HSE run on rhombohedral antimony finished: volume = 31 Å³ per atom; vs experiment: volume = 30.20 Å³/atom (diffraction)
rVV10 run on ordered Hf0.8Ti0.2S1.2Se0.8 (space group P3m1, trigonal), uniaxially strained by -1% along [1-100] finished: volume = 23 Å³ per atom
HSE run on Nb4CuSn (space group I422) finished: volume = 18 Å³ per atom
r²SCAN run on NaTaSe2 (space group P-6m2) finished: volume = 20 Å³ per atom
rMS-RPBEl run on CSi3 (space group P-6m2, hexagonal) finished: volume = 15 Å³ per atom
MS-B86bl run on t-lanthanum niobate finished: volume = 14 Å³ per atom; vs experiment: LaNbO4 (C2/c): volume = 13.95 Å³/atom (diffraction)
r²SCAN run on La3Sb2S (space group P-3m1, trigonal) finished: volume = 32 Å³ per atom
r²SCAN run on TaTiSi (space group I4/mmm, tetragonal) finished: volume = 16 Å³ per atom